Simulation summary

formula & space group & system & experimental value & theory & remark & result \\
\hline
LiScCl$_{4}$ & - & sheet & - & HSE06 & - & VBM depth below vacuum 8.82 eV \\
GeBiSbSe$_{4}$ & I$\bar{4}$m2, tetragonal & - & - & MACE-MPA-0 (machine-learned potential) & - & average volume per atom 27.2 Å³ per atom \\
cubic SrTiO$_{3}$ & - & -0.5% uniaxial strain along [001] & - & PBEsol & - & strain energy E$_{s}$ 0.325 meV atom⁻¹; uniaxial stress (tension positive) -1.535 GPa \\
tetragonal CrB & - & - & CrB (Cmcm): volume = 8.50 Å³/atom (diffraction) & PET-MAD-S 1.6 (machine-learned potential) & - & average volume per atom 8.2 Å³ per atom \\
ordered Ga$_{0.5}$Al$_{0.5}$N & P3m1, trigonal & -0.5% biaxial strain in the (0001) plane & - & BLYP & - & strain energy E$_{s}$ 0.810 meV atom⁻¹; mean in-plane stress σ$_{∥}$ (positive = tensile) -2.129 GPa \\
WVN2 & P63/mmc & +3.6% uniaxial strain along [11-20], other dimensions held & - & PBE & - & density of states N(E) averaged over approximately E$_{F}$ ± 0.2 eV 0.301 states/eV per atom; strain energy E$_{s}$ 22.78 meV atom⁻¹; uniaxial stress (tension positive) 20.84 GPa \\
rock-salt HfC & Fm$\bar{3}$m, cubic & - & density = 12.67 g/cm³ (rock salt, theoretical density), a = 4.639 Å (NaCl type) & LDA & - & theoretical density 13.18 g/cm³; mean distance to the closest neighbouring atom 2.290 Å; a-axis lattice constant 4.579 Å; average of the 6 shortest interatomic distances from the Hf site 2.290 Å \\
Cd$_{5}$Mg$_{3}$S$_{7}$Se & R3m, rhombohedral & - & - & PBEsol & - & calculated E$_{g}$^dir 1.212 eV \\
zinc-blende GaP & F-43m & - & volume = 20.24 Å³/atom (diffraction) & r²SCAN & - & average volume per atom 20.6 Å³ per atom \\
In$_{2}$Al$_{2}$P$_{3}$Sb & Cmm2, orthorhombic & Cmm2 order & - & PBEsol & - & calculated band gap 0.36 eV \\
BiI$_{3}$ & P$\bar{3}$, trigonal & +3.6% biaxial strain in the (0001) plane & unstrained BiI3 (R-3): optical gap = 1.73 eV (298 K, optical absorption) & r2SCAN+D3(BJ) & - & calculated band gap 2.63 eV \\
In$_{3}$Ga$_{3}$AlAs$_{7}$ & R3m, rhombohedral & - & - & PBE & - & theoretical density 5.001 g/cm³; mean distance to the closest neighbouring atom 2.526 Å; a-axis lattice constant 4.198 Å; lattice parameter c 72.14 Å; average of the 4 shortest interatomic distances from the As site 2.574 Å \\
Co$_{3}$PdSi$_{4}$ & R3, rhombohedral & - & - & MACE-MPA-0 (machine-learned potential) & - & bulk modulus B$_{0}$ 223 GPa \\
Si$_{2}$N$_{2}$O & Cmc2$_{1}$, orthorhombic & +2% uniaxial strain along [100] & - & HSE06 & - & calculated E$_{g}$^dir 6.258 eV \\
PbMg5S3Se3 & Cm & at 8 GPa & - & r²SCAN & - & a-axis lattice constant 13.34 Å; unit-cell parameter b 4.042 Å; lattice parameter c 9.676 Å; theoretical density 4.218 g/cm³; mean distance to the closest neighbouring atom 2.466 Å; minimum first-shell distance around Se 2.471 Å \\
Al & Fm-3m & at 8 GPa & Al (Fm-3m) at ambient pressure: plasma energy = 14.8 eV, product of resistivity and mean free path = 7.6 10⁻¹⁶ Ω m² (single crystal, by Fuchs' model, residual resistivity against thickness) & r²SCAN & - & density of states N(E) averaged over approximately E$_{F}$ ± 0.2 eV 0.326 states/eV per atom; mean carrier speed at the Fermi energy 15.50 10⁵ m/s; directionally averaged bare plasma frequency 12.40 eV; (ρλ)_avg over directions 5.461 10⁻¹⁶ Ω m² \\
PrBi$_{2}$O$_{4}$I & P4/mmm, tetragonal & at 12 GPa & PrBi2O4I (P4/mmm) at ambient pressure: a = 3.969, c = 9.619 Å (diffraction) & PBEsol & - & a-axis lattice constant 3.875 Å; lattice parameter c 8.625 Å; theoretical density 9.613 g/cm³; mean distance to the closest neighbouring atom 2.375 Å; minimum first-shell distance around Bi 2.219 Å; distance from Bi to its farthest first-shell neighbor 2.219 Å \\
alpha-quartz SiO$_{2}$ & - & -1.5% biaxial strain in the (0001) plane, other dimensions held & unstrained SiO2 (P3221): highest zone-centre phonon = 1157 cm⁻¹ (1.5 K, infrared reflectivity fit) & PET-OMat-S (machine-learned potential) & without LO-TO splitting & maximum zone-center phonon frequency (no LO-TO splitting) 1133 cm⁻¹ \\
TaHfC$_{2}$ & P6$_{3}$mc, hexagonal & - & TaHfC2 (alloy, Fm-3m): Young's modulus = 559.3 GPa & PET-MAD-S 1.6 (machine-learned potential) & doubtful: it relaxed to a cell whose proportions differ from the given one's by over 8% & G$_{VRH}$ 67.43 GPa; E$_{VRH}$ 180.8 GPa; c$_{11}$ 293.2 GPa; c$_{12}$ 143.3 GPa; c$_{13}$ 161.4 GPa; c$_{33}$ 204.7 GPa \\
ordered Hf$_{0.5}$Zr$_{0.5}$Cl$_{4}$ & P2, monoclinic & -1% biaxial strain in the (100) plane & - & MACE-MPA-0+D3(BJ) (machine-learned potential) & - & strain energy E$_{s}$ 0.454 meV atom⁻¹; mean in-plane stress σ$_{∥}$ (positive = tensile) -0.262 GPa \\
WMo$_{2}$ & P$\bar{3}$m1, trigonal & -1.5% uniaxial strain along [0001] & - & PET-OMat-S (machine-learned potential) & - & average volume per atom 15.8 Å³ per atom \\
Ba$_{2}$MnVSb$_{4}$ & I$\bar{4}$m2, tetragonal & - & - & MACE-MPA-0 (machine-learned potential) & not the ground state & E$_{f}$ -0.46 eV/atom \\
FeCoPd & P3m1, trigonal & - & - & revTPSS & - & net magnetic moment μ 1.60 Bohr magnetons per atom \\
MoReS$_{4}$ & Pm, monoclinic & -0.5% uniaxial strain along [100] & - & r2SCAN+D3(BJ) & - & calculated band gap 0.00 eV \\